Pb6O4(BO3)(NO3) (Pmmn): calculated and measured properties

Volume. Calculations give 16.79 Å³/atom with r2SCAN+rVV10. Measurements give 17.03 Å³/atom (293 K, diffraction).